With HSE06, we obtain for SrIBr (Pnma) a theoretical least direct gap of 4.57 eV and a theoretical band gap with spin-orbit coupling of 4.30 eV. Measurements on it find an optical gap of 5.7 eV (78 K).

Calculations on ZnHgGeSe4 (I-4) with r2SCAN+rVV10 yield a formation energy of -0.43 eV per atom.

Calculations on Al2PtLi (Fm-3m) with r2SCAN, from the optical spectrum yield a plasma energy of the free electrons of 7.14 eV.

With r2SCAN+D4, we obtain for CdBi2S4 (Fd-3m) a volume of 26.7 Å³ per atom.

Calculations on CdMg2As2 (P3m1) with r2SCAN+rVV10 yield a magnetic moment of 0.00 μB per atom.

Calculations on ScCsS3 (P2_1/c) with HSE06 yield a theoretical band gap of 3.23 eV.

With r2SCAN+rVV10, we obtain for AcBa2N2Cl (P-3m1) (remark: without LO-TO splitting) a highest zone-center phonon of 438 cm⁻¹.

With a calculation of effective masses (r2SCAN on HSE06's structure, without spin-orbit coupling), we obtain for Ba2ZnAs2 (Ibam) a hole mass in the lightest direction of 0.26 mₑ, a hole mass in the heaviest direction of 1.86 mₑ, a holes' distance to the next band at their edge of 0.23 eV, an electrons' least distance to the next band, among the states near their edge of 0.05 eV, a holes' least distance to the next band, among the states near their edge of 0.00 eV and a mean mass of the heavier carrier in r2SCAN of 0.60 mₑ.

Calculations on Ba2AsCl (P63/mmc) with r2SCAN+rVV10 yield a density of 4.44 g/cm³ and a cohesive energy of 4.14 eV/atom.

Calculations on MgSeO4 (Cmcm) (temperature: 300) with Boltzmann equation in PET-MAD (on a structure that the potential relaxed and DFT didn't) yield a mean lattice thermal conductivity at 300 K by the Boltzmann equation in a learned potential of 8.30 W/(m K), a lattice thermal conductivity in its best direction at 300 K by the Boltzmann equation in a learned potential of 10.50 W/(m K), a lattice thermal conductivity in its worst direction at 300 K by the Boltzmann equation in a learned potential of 6.60 W/(m K), a ratio of the best direction's lattice thermal conductivity to the worst's at 300 K by the Boltzmann equation in a learned potential of 1.59, a mean lattice thermal conductivity with one isotope of each element at 300 K by the Boltzmann equation in a learned potential of 8.40 W/(m K) and a mean width of the phonons, as a share of their frequency, at 300 K by the Boltzmann equation in a learned potential of 1.7 %.

Calculations on ilmenite-type PbCaO3 with r2SCAN with independent particles and r2SCAN's gap, where absorption reaches 1 per μm (remark: by direct transitions alone, 0.27 eV above the indirect gap) yield a photon energy at which absorption reaches 1 per μm of 2.25 eV.

Calculations on CdSr2O2Cl2 (C2/m) with r2SCAN yield a formation energy of -2.44 eV per atom.

Calculations on NiMgSb (Pnma) with r2SCAN yield a density of 6.19 g/cm³, an energy above competing phases of 50 meV/atom, a cohesive energy of 3.36 eV/atom and a states at Fermi level of 0.42 per eV per atom.

With r2SCAN, we obtain for LaOs4As12 (Im-3) a density of 9.47 g/cm³, an energy above competing phases of -24 meV/atom, a cohesive energy of 4.61 eV/atom and a states at Fermi level of 0.53 per eV per atom.

Calculations on K2LuScS4 (R-3m) with HSE06 yield a theoretical least direct gap of 3.71 eV, a density of 3.69 g/cm³ and an energy above competing phases of 6 meV/atom.

Calculations on Li4TiGe3B4O16 (P2) with r2SCAN yield a magnetic moment of 0.00 μB per atom.